Calculated properties

formula & space group & system & experimental value & functional & remark & result \\
\hline
rhombohedral gallium aluminum arsenide GaAl3As4 & R3m & Pb substitutional on Al (site 3 of 3), 1 in 12 & - & PET-OMat-S (machine-learned potential) & - & energy of substitution 1.77 eV \\
trigonal hafnium titanium selenide HfTi4Se10 & P-3m1 & Sb substitutional on Se (site 4 of 5), 3.33% Sb & - & PBE+D3(BJ) & - & electronic DOS in a window of about ±0.4 eV centered on the Fermi energy 0.364 states/eV per atom \\
tetragonal indium gallium selenide InGaSe2 & P4/mmm & - & - & DFT (PBE) & - & cell length a 4.074 Å; lattice constant c 5.741 Å \\
tetragonal titanium tantalum carbide TiTaC2 & P4/mmm & (110)-oriented surface, 8.8 Å film & - & r2SCAN meta-GGA & - & avg. NN distance rNN 2.130 Å; z_max − z_min of the slab's atomic positions 6.694 Å; shortest interatomic distance d_min 2.047 Å \\
cubic cesium potassium cadmium chloride CsKCd2Cl6 & Fm-3m & - & - & MACE-MPA-0 (machine-learned potential) & - & ΔHf -1.56 eV atom⁻¹ \\
quartz-type GeO2 & - & (0001)-oriented surface, 7.6 Å film & bulk GeO2 (hexagonal, quartz type, P3121): band gap 6.6 eV & DFT (PBEsol) & - & calculated band gap Eg 2.77 eV \\
L12 TiPd3 & - & Zr substitutional on Ti, 1 in 8 & - & DFT (PBE) & - & electronic DOS in a window of about ±0.4 eV centered on the Fermi energy 0.352 states/eV per atom \\
zinc-blende HfC & - & (110)-oriented surface, 14.1 Å film & HfC (phase not stated): mean surface energy 2.13 J/m² (1723 K, multiphase equilibrium) & PET-OMAD-S (machine-learned potential) & - & surface formation energy 2.00 J/m^2 \\
trigonal indium gallium aluminum antimonide In2GaAlSb4 & P3m1 & (11-20)-oriented surface, 4.5 Å film & - & MACE-MPA-0 (machine-learned potential) & - & surface formation energy 0.35 J/m^2 \\
Li3Cl2I & I4/mmm & (110) surface, 13.7 Å film & - & r2SCAN meta-GGA & doubtful & avg. NN distance rNN 2.519 Å; shortest interatomic distance d_min 2.372 Å \\
hexagonal cesium tantalum telluride CsTaTe3 & P63/mmc & Tl substitutional on Cs, 1 in 6 & - & r2SCAN meta-GGA & doubtful: the cells may differ in a second way, such as a distortion that only some of them made, so their differences needn't come from the stated change & cell length a 8.155 Å; lattice constant c 6.366 Å; mean distance between the dopant and its 12 nearest neighbours 3.968 Å; change in cell volume per atom -2.094 % \\
hcp Zn & P63/mmc & (10-10) surface, 6.9 Å film & - & DFT (PBE) & - & avg. NN distance rNN 2.656 Å; z_max − z_min of the slab's atomic positions 4.948 Å; shortest interatomic distance d_min 2.656 Å \\
YAlO3 & R-3c & (11-20) surface, 5.3 Å film & - & DFT (PBEsol) & - & EA 2.41 eV \\
orthorhombic TlGaTeSe & Ama2 & P substitutional on Se (site 2 of 2), 1 in 8 & - & DFT (PBEsol) & - & energy of substitution 1.67 eV \\
tetragonal Li4NH & I41/a & (001)-oriented surface, 12.3 Å film & - & CHGNet 0.3.0 (machine-learned potential) & - & surface formation energy 0.54 J/m^2 \\
tetragonal scheelite BiVO4 & - & Mg substitutional on Bi, 1 in 4 & - & DFT (PBE) & doubtful: it includes the strain energy of another functional's geometry & energy of substitution -0.80 eV \\
monoclinic HfZr4C2N3 & Cm & neutral Zr-site vacancy (site 2 of 4), 30-atom cell, from the pure elements & - & AM05 & doubtful: it includes the strain energy of another functional's geometry & E_f 4.37 eV \\
CrMo3C2N2 & P-3m1 & O substituting for N, 1 in 8 & - & r2SCAN meta-GGA & doubtful & cell length a 2.853 Å; lattice constant c 11.09 Å; mean distance between the dopant and its 6 nearest neighbours 2.258 Å; change in cell volume per atom 0.503 % \\
3R-GaSe & - & Bi substitutional on Se (site 2 of 2), 1 in 14 & - & DFT-LDA & doubtful: it includes the strain energy of another functional's geometry & energy of substitution 1.95 eV \\
wurtzite GaAs & P63mc & (10-10)-oriented surface, 14.1 Å film & bulk GaAs (F-43m): band gap 1.5 eV (300 K) & DFT (PBE) & - & calculated lowest direct bandgap 0.695 eV \\
orthorhombic TiGeO4 & Cmmm & (100)-oriented surface, 9.6 Å film & - & HSE06 hybrid DFT & - & EA 5.95 eV \\
SrSi2 & P4132 & (001) surface, 9.7 Å film & bulk SrSi2 (P4132): band gap 0.04 eV (infrared optical conductivity) & HSE06 hybrid DFT & - & calculated band gap Eg 0.00 eV \\
HfSnO4 & C2/m & - & - & SevenNet-0 (machine-learned potential) & - & ΔHf -2.61 eV atom⁻¹ \\
orthorhombic titanium niobium nitride TiNb2N3 & Cmcm & - & - & PET-OMAD-S (machine-learned potential) & - & volume 10.1 Å³/atom \\
monoclinic Mo4S3Se3Te2 & Pm & - & - & DFT-LDA & - & calculated widest gap in the density of states around EF 0.513 eV; calculated E_gap (HOMO-LUMO) 0.513 eV \\
Mo4S4SeTe3 & Pm & neutral Se-on-Te antisite (site 3 of 3), 24-atom cell & - & PBE0 & - & calculated widest gap in the density of states around EF 1.978 eV; calculated E_gap (HOMO-LUMO) 1.978 eV \\
cubic Li3Ag intermetallic & Fm-3m & (110)-oriented surface, 9.1 Å film & - & PBE+D4 & - & E_vac − EF 3.24 eV \\
Sb2STe2 & C2/m & (010) surface, 6.2 Å film & - & revPBE+D3(BJ) & - & EA 4.49 eV \\
orthorhombic HfGeO4 & Cmmm & (010)-oriented surface, 13.4 Å film & - & DFT (PBE) & - & ionization potential 7.32 eV \\
trigonal palladium telluride PdTe2 & P-3m1 & - & - & revPBE & doubtful & ⟨vF⟩ 6.018 10⁵ m/s \\
tetragonal lanthanum yttrium silicide LaYSi & I4/mmm & neutral interstitial Si, 30-atom cell & - & DFT (PBEsol) & - & electronic DOS in a window of about ±0.4 eV centered on the Fermi energy 0.969 states/eV per atom \\
monoclinic BiSb3SeTe5 & Cm & 2D form, 1 layer & - & HSE06 hybrid DFT & - & ionization potential 5.23 eV \\